Computed values

At the r2SCAN+D4 level, 2H-silicon carbide (under biaxial strain of +2.4% in the (11-20) plane) shows a mean atomic volume of 10.7 Å^3/atom. Measurements on unstrained SiC (P63mc) find a volume of 10.34 Å³/atom (diffraction). According to r2SCAN+D3(BJ), stannane [C2/c, No. 15] (at a pressure of 3 GPa) (remark: without LO-TO splitting) has a highest optical phonon frequency at Γ of 1977 1/cm.